Simulation summary

Compound, Space group, System, Theory, Remark, Result, measured
ordered Ga0.875Al0.125N, P3m1, -, r2SCAN+SOC, -, calculated max. energy gap near E_F 2.515 eV; calculated electronic gap between occupied and empty levels 2.515 eV, -
BaHBrCl, Pm, -, r2SCAN, -, average distance from Br to the nearest atom 3.044 Å; average distance from Cl to the nearest atom 3.004 Å, -
YSc2Zn, P4mm, "neutral Sc vacancy (4-fold site), 32-site supercell, all Δμ = 0 relative to the elemental phases", r2SCAN, -, defect formation energy 1.97 eV, -
HfV2Mo3Si3, Amm2, -, r2SCAN, -, volume per atom 14.8 A^3/atom, -
Sc3Au2Cu, P4/mmm, "(110) face, 4.7 Å thick", HSE12s, -, DOS near E_F (about ±0.2 eV) 0.645 states/eV per atom, -
Ta5Si3N, P63/mcm, "neutral Ta vacancy (8-fold site), 36-site supercell, all Δμ = 0 relative to the elemental phases", HSE06, doubtful: it includes the strain energy of another functional's geometry, defect formation energy 1.61 eV, -
RaMn2O3, C2/m, "Al at the Mn position, substituted fraction x = 1/12", r2SCAN+rVV10, "doubtful: the moment doesn't fit the electron count, so bands are partly filled on this k-mesh", total spin moment per cell 4.963 μ_B; maximum site-projected spin moment 4.229 μ_B, -
Mg2CdZnO4, Cm, "(010) surface, 6.7 Å film", LDA, -, conduction band minimum below the vacuum level 4.08 eV, -
CaZnSi2N4, I-4, -, N12, -, polycrystalline shear modulus in the Voigt-Reuss-Hill approximation 79.76 GPa; Hill-averaged Young's modulus 206.3 GPa; c11 327.1 GPa; c12 98.54 GPa; c13 145.3 GPa; c33 157.3 GPa, -
K2AgCuTe2, P-6m2, "Pb at the Ag position, substituted fraction x = 1/4", HLE17, "doubtful: the moment doesn't fit the electron count, so bands are partly filled on this k-mesh", total spin moment per cell 0.779 μ_B; maximum site-projected spin moment 0.246 μ_B, -
PbCdSn2Se2S2, C2/m, -, r2SCAN, -, Debye temperature derived from elastic moduli 213.0 K, -
RbLi2YCl6, R-3, "neutral interstitial Y, 40-atom simulation cell", PBEsol, -, total spin moment per cell 1 μ_B; maximum site-projected spin moment 0.203 μ_B, -
Ti2ZnAl, P4/mmm, "neutral antisite Ti on the Al sublattice, 32-site supercell, all Δμ = 0 relative to the elemental phases", PBEsol, -, defect formation energy 1.00 eV, -
KNa2P, Pmmn, "(100) face, 14.7 Å thick", r2SCAN, -, conduction band minimum below the vacuum level 2.73 eV, -
Li2BiSbTe4, P2/m, "Sn at the Sb position, substituted fraction x = 1/4", MS1, -, calculated max. energy gap near E_F 0.823 eV; calculated electronic gap between occupied and empty levels 0.000 eV, -
LaAuO, R-3m, "(11-20) face, 10.1 Å thick", SCAN+rVV10, -, calculated E_gap 1.16 eV, -
Cu2Sn2As2PSb, P1, -, HSE06, doubtful: it includes the strain energy of another functional's geometry, ΔH_mix relative to Cu2Sn2P3Sb (C2) and Cu2Sn2As3Sb (C2) -1.231 meV atom⁻¹, -
VSbO5, C2/c, "neutral antisite Sb on the vanadium sublattice, 28-site supercell, all Δμ = 0 relative to the elemental phases", r2SCAN+D3(BJ)-ATM, doubtful: it includes the strain energy of another functional's geometry, defect formation energy 4.77 eV, -
CsAgAu2Se2, C2/m, "neutral antisite Se on the Ag sublattice, 36-site supercell, all Δμ = 0 relative to the elemental phases", LDA, doubtful: it includes the strain energy of another functional's geometry, defect formation energy 0.83 eV, -
BaSrRhO3, C2/m, "(100) face, 19.6 Å thick", r2SCAN+D3(BJ), -, DOS near E_F (about ±0.2 eV) 0.353 states/eV per atom, -
CsCl-type OsAl, -, -, r2SCAN, -, volume per atom 13.5 A^3/atom, -
Be2Zn3Se5, R3m, "(11-20) face, 5.8 Å thick", vdW-DF2, doubtful: it includes the strain energy of another functional's geometry, γ_surf 0.35 J m⁻², -
LaYBi, P4/nmm, -, r2SCAN, -, DOS near E_F (about ±0.2 eV) 0.840 states/eV per atom, -
Cu2HgSnS4, I-42m, "Ti at the Sn position, substituted fraction x = 1/4", WC, doubtful: it includes the strain energy of another functional's geometry, substitutional energy -2.43 eV, -
Nb6WPt, I4/mmm, "neutral antisite Nb on the Pt sublattice, 32-atom simulation cell", r2SCAN, -, DOS near E_F (about ±0.4 eV) 0.789 states/eV per atom, -
Ag3In4Sn, P3m1, -, r2SCAN+rVV10+SOC, doubtful, DOS near E_F (about ±0.4 eV) 0.357 states/eV per atom, -
Cs2LiCrI6, P-3m1, "Se substituting for I, 1 in 18", DD-r2SCANH, -, maximum site-projected spin moment 3.355 μ_B, -
L10 CoPt, P4/mmm, -, r2SCAN, -, DOS near E_F (about ±0.4 eV) 0.832 states/eV per atom; electron spin polarization in an energy window around E_F -64.21 %; maximum site-projected spin moment 2.124 μ_B, "ordered moment 1.7 μB (for Co, on a powder)"
K2CdSnS4, C2, "(100) surface, 14.2 Å film", PBEsol, -, γ_surf 0.23 J m⁻², -
La3PdPtGe2, C2/c, -, r2SCAN, -, calculated E_gap 0.00 eV, -
SiP, R3m, "two-dimensional crystal, 4L", HSE06+D3, -, mean NN distance 2.253 Å; vertical height h between the lowest and highest atoms 27.79 Å; average layer-to-layer distance 7.812 Å, -
SrCaMnSe3, Cmcm, "Cl at the Se position (6-fold site), substituted fraction x = 1/18", r2SCAN+rVV10, not the ground state; doubtful: it includes the strain energy of another functional's geometry, substitutional energy 0.76 eV, -